Computed values

With r²SCAN, we obtain for SrPtSb [P-6m2] an electrical resistivity due to phonon scattering at 300 K along the least resistive direction of 18.69 μΩ cm, a maximum-to-minimum directional resistivity ratio of 5.68, a r2SCAN electron-phonon resistivity at 77 K in the Ziman approximation of 5.64 μΩ cm, a r2SCAN relative temperature coefficient of the electron-phonon resistivity, d(ln ρ)/dT, at 300 K of 0.342 % per K, a Drude mean free time of electrons at 300 K from the r2SCAN functional of 8.3 fs and a plasma energy ħω_p (r2SCAN) of 4.79 eV.

With GGA-PBEsol, we obtain for NaRh2AgBi2 [P-3m1] an electrical resistivity due to phonon scattering at 300 K along the least resistive direction of 17.14 μΩ cm, a maximum-to-minimum directional resistivity ratio of 5.32, a phonon-limited electrical resistivity at 77 K from the Ziman formula of 5.20 μΩ cm, a phonon-limited (1/ρ)(dρ/dT) at T = 300 K of 0.34 % per K, a Drude transport lifetime τ_tr at T = 300 K of 10.7 fs and a PBEsol plasma energy of 4.41 eV.

Calculations on C49-TiSi2 with r²SCAN yield an electrical resistivity due to phonon scattering at 300 K along the least resistive direction of 13.06 μΩ cm, a maximum-to-minimum directional resistivity ratio of 2.86, a r2SCAN electron-phonon resistivity at 77 K in the Ziman approximation of 1.02 μΩ cm, a r2SCAN relative temperature coefficient of the electron-phonon resistivity, d(ln ρ)/dT, at 300 K of 0.438 % per K, a Drude mean free time of electrons at 300 K from the r2SCAN functional of 26.0 fs and a plasma energy ħω_p (r2SCAN) of 3.32 eV. Measurements on TiSi2 (Fddd) find a plasma energy of 4.2 eV (Drude fit to optical constants).

With r²SCAN, we obtain for AlSr4Ge3 [Pmm2] an electrical resistivity due to phonon scattering at 300 K along the least resistive direction of 29.17 μΩ cm, a maximum-to-minimum directional resistivity ratio of 30.76, a r2SCAN electron-phonon resistivity at 77 K in the Ziman approximation of 8.78 μΩ cm, a r2SCAN relative temperature coefficient of the electron-phonon resistivity, d(ln ρ)/dT, at 300 K of 0.36 % per K, a Drude mean free time of electrons at 300 K from the r2SCAN functional of 20.4 fs and a plasma energy ħω_p (r2SCAN) of 2.17 eV.

Calculations on Cd2Pt [P4/mmm] with GGA-PBEsol yield an electrical resistivity due to phonon scattering at 300 K along the least resistive direction of 5.00 μΩ cm, a maximum-to-minimum directional resistivity ratio of 2.02, a phonon-limited electrical resistivity at 77 K from the Ziman formula of 1.31 μΩ cm, a phonon-limited (1/ρ)(dρ/dT) at T = 300 K of 0.34 % per K, a Drude transport lifetime τ_tr at T = 300 K of 17.3 fs and a PBEsol plasma energy of 6.86 eV.

Calculations on NiSr2LiN2 [Pmmm] with GGA-PBEsol yield an electrical resistivity due to phonon scattering at 300 K along the least resistive direction of 1.55 μΩ cm, a maximum-to-minimum directional resistivity ratio of 83.42, a phonon-limited electrical resistivity at 77 K from the Ziman formula of 0.42 μΩ cm, a phonon-limited (1/ρ)(dρ/dT) at T = 300 K of 0.46 % per K, a Drude transport lifetime τ_tr at T = 300 K of 119.3 fs and a PBEsol plasma energy of 3.01 eV.

Calculations on Os2CaSi2 [I4/mmm] with GGA-PBEsol yield an electrical resistivity due to phonon scattering at 300 K along the least resistive direction of 15.12 μΩ cm, a maximum-to-minimum directional resistivity ratio of 5.04, a phonon-limited electrical resistivity at 77 K from the Ziman formula of 3.17 μΩ cm, a phonon-limited (1/ρ)(dρ/dT) at T = 300 K of 0.37 % per K, a Drude transport lifetime τ_tr at T = 300 K of 17.2 fs and a PBEsol plasma energy of 3.71 eV.

With GGA-PBEsol, we obtain for Ga2Ni2Ge [P-3m1] an electrical resistivity due to phonon scattering at 300 K along the least resistive direction of 8.90 μΩ cm, a maximum-to-minimum directional resistivity ratio of 2.05, a phonon-limited electrical resistivity at 77 K from the Ziman formula of 1.59 μΩ cm, a phonon-limited (1/ρ)(dρ/dT) at T = 300 K of 0.36 % per K, a Drude transport lifetime τ_tr at T = 300 K of 18.5 fs and a PBEsol plasma energy of 4.96 eV.

With GGA-PBEsol, we obtain for LuSbTe [P4/nmm] an electrical resistivity due to phonon scattering at 300 K along the least resistive direction of 14.37 μΩ cm, a maximum-to-minimum directional resistivity ratio of 10.11, a phonon-limited electrical resistivity at 77 K from the Ziman formula of 3.89 μΩ cm, a phonon-limited (1/ρ)(dρ/dT) at T = 300 K of 0.35 % per K, a Drude transport lifetime τ_tr at T = 300 K of 13.4 fs and a PBEsol plasma energy of 4.22 eV.

With GGA-PBEsol, we obtain for antiperovskite AlLa3N an electrical resistivity due to phonon scattering at 300 K along the least resistive direction of 32.26 μΩ cm, a maximum-to-minimum directional resistivity ratio of 1.00, a phonon-limited electrical resistivity at 77 K from the Ziman formula of 5.76 μΩ cm, a phonon-limited (1/ρ)(dρ/dT) at T = 300 K of 0.36 % per K, a Drude transport lifetime τ_tr at T = 300 K of 10.6 fs and a PBEsol plasma energy of 3.78 eV.

With GGA-PBEsol, we obtain for MoGeSi [P4/nmm] an electrical resistivity due to phonon scattering at 300 K along the least resistive direction of 15.06 μΩ cm, a maximum-to-minimum directional resistivity ratio of 1.38, a phonon-limited electrical resistivity at 77 K from the Ziman formula of 1.67 μΩ cm, a phonon-limited (1/ρ)(dρ/dT) at T = 300 K of 0.41 % per K, a Drude transport lifetime τ_tr at T = 300 K of 48.9 fs and a PBEsol plasma energy of 2.33 eV.

Calculations on LuRh2Sn [I4/mmm] with GGA-PBEsol yield an electrical resistivity due to phonon scattering at 300 K along the least resistive direction of 5.66 μΩ cm, a maximum-to-minimum directional resistivity ratio of 5.86, a phonon-limited electrical resistivity at 77 K from the Ziman formula of 2.35 μΩ cm, a phonon-limited (1/ρ)(dρ/dT) at T = 300 K of 0.35 % per K, a Drude transport lifetime τ_tr at T = 300 K of 17.1 fs and a PBEsol plasma energy of 4.75 eV.

With GGA-PBEsol, we obtain for Ti4ZnInC2 [P-6m2] an electrical resistivity due to phonon scattering at 300 K along the least resistive direction of 18.66 μΩ cm, a maximum-to-minimum directional resistivity ratio of 7.65, a phonon-limited electrical resistivity at 77 K from the Ziman formula of 4.41 μΩ cm, a phonon-limited (1/ρ)(dρ/dT) at T = 300 K of 0.38 % per K, a Drude transport lifetime τ_tr at T = 300 K of 12.8 fs and a PBEsol plasma energy of 3.82 eV.

Calculations on NbPbS2 [P-6m2] with r²SCAN yield an electrical resistivity due to phonon scattering at 300 K along the least resistive direction of 16.48 μΩ cm, a maximum-to-minimum directional resistivity ratio of 3.15, a r2SCAN electron-phonon resistivity at 77 K in the Ziman approximation of 3.78 μΩ cm, a r2SCAN relative temperature coefficient of the electron-phonon resistivity, d(ln ρ)/dT, at 300 K of 0.37 % per K, a Drude mean free time of electrons at 300 K from the r2SCAN functional of 12.9 fs and a plasma energy ħω_p (r2SCAN) of 4.22 eV.

Calculations on Sn3ZnBa [I4mm] with GGA-PBEsol yield an electrical resistivity due to phonon scattering at 300 K along the least resistive direction of 13.89 μΩ cm, a maximum-to-minimum directional resistivity ratio of 7.55, a phonon-limited electrical resistivity at 77 K from the Ziman formula of 4.32 μΩ cm, a phonon-limited (1/ρ)(dρ/dT) at T = 300 K of 0.34 % per K, a Drude transport lifetime τ_tr at T = 300 K of 7.8 fs and a PBEsol plasma energy of 5.68 eV.

With r²SCAN, we obtain for ZnZrGe [I4/mmm] an electrical resistivity due to phonon scattering at 300 K along the least resistive direction of 23.87 μΩ cm, a maximum-to-minimum directional resistivity ratio of 2.04, a r2SCAN electron-phonon resistivity at 77 K in the Ziman approximation of 4.04 μΩ cm, a r2SCAN relative temperature coefficient of the electron-phonon resistivity, d(ln ρ)/dT, at 300 K of 0.367 % per K, a Drude mean free time of electrons at 300 K from the r2SCAN functional of 9.8 fs and a plasma energy ħω_p (r2SCAN) of 4.17 eV.

With GGA-PBEsol, we obtain for Ni2LaP2 [I4/mmm] an electrical resistivity due to phonon scattering at 300 K along the least resistive direction of 17.49 μΩ cm, a maximum-to-minimum directional resistivity ratio of 1.64 and a square-wire resistivity ρ (w = 8 nm, T = 300 K) of 30.8 μΩ cm.

Calculations on Zr2CI2 [P-3m1] with GGA-PBEsol yield an electrical resistivity due to phonon scattering at 300 K along the least resistive direction of 26.11 μΩ cm, a maximum-to-minimum directional resistivity ratio of 13.78, a phonon-limited electrical resistivity at 77 K from the Ziman formula of 4.59 μΩ cm, a phonon-limited (1/ρ)(dρ/dT) at T = 300 K of 0.41 % per K, a Drude transport lifetime τ_tr at T = 300 K of 40.6 fs and a PBEsol plasma energy of 1.78 eV.

Calculations on PdLiH2 [P4/mmm] with r²SCAN yield an electrical resistivity due to phonon scattering at 300 K along the least resistive direction of 5.09 μΩ cm.

Calculations on TlZr4C3 [R-3m] with GGA-PBEsol yield an electrical resistivity due to phonon scattering at 300 K along the least resistive direction of 16.67 μΩ cm, a maximum-to-minimum directional resistivity ratio of 1.79, a phonon-limited electrical resistivity at 77 K from the Ziman formula of 2.37 μΩ cm, a phonon-limited (1/ρ)(dρ/dT) at T = 300 K of 0.42 % per K, a Drude transport lifetime τ_tr at T = 300 K of 23.0 fs and a PBEsol plasma energy of 3.30 eV.

Calculations on PdNa [P-6m2] with GGA-PBEsol yield an electrical resistivity due to phonon scattering at 300 K along the least resistive direction of 4.25 μΩ cm, a maximum-to-minimum directional resistivity ratio of 1.17 and a square-wire resistivity ρ (w = 8 nm, T = 300 K) of 11.1 μΩ cm.

Calculations on Ga2BeSr2Si [P-6m2] with r²SCAN yield an electrical resistivity due to phonon scattering at 300 K along the least resistive direction of 29.61 μΩ cm, a maximum-to-minimum directional resistivity ratio of 2.71, a r2SCAN electron-phonon resistivity at 77 K in the Ziman approximation of 6.56 μΩ cm, a r2SCAN relative temperature coefficient of the electron-phonon resistivity, d(ln ρ)/dT, at 300 K of 0.361 % per K, a Drude mean free time of electrons at 300 K from the r2SCAN functional of 13.9 fs and a plasma energy ħω_p (r2SCAN) of 3.06 eV.

With GGA-PBEsol, we obtain for K3H [P-3m1] an electrical resistivity due to phonon scattering at 300 K along the least resistive direction of 12.90 μΩ cm, a maximum-to-minimum directional resistivity ratio of 22.92, a phonon-limited electrical resistivity at 77 K from the Ziman formula of 2.13 μΩ cm, a phonon-limited (1/ρ)(dρ/dT) at T = 300 K of 0.44 % per K, a Drude transport lifetime τ_tr at T = 300 K of 31.4 fs and a PBEsol plasma energy of 2.87 eV.

With GGA-PBEsol, we obtain for LuCoGa5 [P4/mmm] an electrical resistivity due to phonon scattering at 300 K along the least resistive direction of 10.72 μΩ cm, a maximum-to-minimum directional resistivity ratio of 1.90, a phonon-limited electrical resistivity at 77 K from the Ziman formula of 2.08 μΩ cm, a phonon-limited (1/ρ)(dρ/dT) at T = 300 K of 0.36 % per K, a Drude transport lifetime τ_tr at T = 300 K of 16.0 fs and a PBEsol plasma energy of 4.90 eV.

With r²SCAN, we obtain for Li2PtP [P3m1] an electrical resistivity due to phonon scattering at 300 K along the least resistive direction of 13.56 μΩ cm, a maximum-to-minimum directional resistivity ratio of 31.18, a r2SCAN electron-phonon resistivity at 77 K in the Ziman approximation of 3.38 μΩ cm, a r2SCAN relative temperature coefficient of the electron-phonon resistivity, d(ln ρ)/dT, at 300 K of 0.369 % per K, a Drude mean free time of electrons at 300 K from the r2SCAN functional of 7.1 fs and a plasma energy ħω_p (r2SCAN) of 5.86 eV.

Calculations on SrNiGeH [P4/nmm] with GGA-PBEsol yield an electrical resistivity due to phonon scattering at 300 K along the least resistive direction of 39.74 μΩ cm, a maximum-to-minimum directional resistivity ratio of 8.16 and a square-wire resistivity ρ (w = 8 nm, T = 300 K) of 51.3 μΩ cm.

Calculations on Zr2CSe MAX phase with GGA-PBEsol yield an electrical resistivity due to phonon scattering at 300 K along the least resistive direction of 12.15 μΩ cm, a maximum-to-minimum directional resistivity ratio of 1.64, a phonon-limited electrical resistivity at 77 K from the Ziman formula of 1.24 μΩ cm, a phonon-limited (1/ρ)(dρ/dT) at T = 300 K of 0.43 % per K, a Drude transport lifetime τ_tr at T = 300 K of 38.5 fs and a PBEsol plasma energy of 3.02 eV.

With r²SCAN, we obtain for TaHfCN [R3m] an electrical resistivity due to phonon scattering at 300 K along the least resistive direction of 20.45 μΩ cm.

With r²SCAN, we obtain for La2PI2 [P-3m1] an electrical resistivity due to phonon scattering at 300 K along the least resistive direction of 36.90 μΩ cm.

Calculations on RhIr3Al4 [P4/mmm] with GGA-PBEsol yield an electrical resistivity due to phonon scattering at 300 K along the least resistive direction of 4.16 μΩ cm, a maximum-to-minimum directional resistivity ratio of 1.12 and a square-wire resistivity ρ (w = 8 nm, T = 300 K) of 33.8 μΩ cm.

Calculations on Nb2MoAu2 [I4/mmm] with GGA-PBEsol yield an electrical resistivity due to phonon scattering at 300 K along the least resistive direction of 22.78 μΩ cm, a maximum-to-minimum directional resistivity ratio of 1.64, a phonon-limited electrical resistivity at 77 K from the Ziman formula of 4.85 μΩ cm, a phonon-limited (1/ρ)(dρ/dT) at T = 300 K of 0.36 % per K, a Drude transport lifetime τ_tr at T = 300 K of 11.5 fs and a PBEsol plasma energy of 3.72 eV.

Calculations on Sn3AgBa [I4mm] with GGA-PBEsol yield an electrical resistivity due to phonon scattering at 300 K along the least resistive direction of 13.82 μΩ cm, a maximum-to-minimum directional resistivity ratio of 6.65, a phonon-limited electrical resistivity at 77 K from the Ziman formula of 4.19 μΩ cm, a phonon-limited (1/ρ)(dρ/dT) at T = 300 K of 0.34 % per K, a Drude transport lifetime τ_tr at T = 300 K of 12.3 fs and a PBEsol plasma energy of 4.55 eV.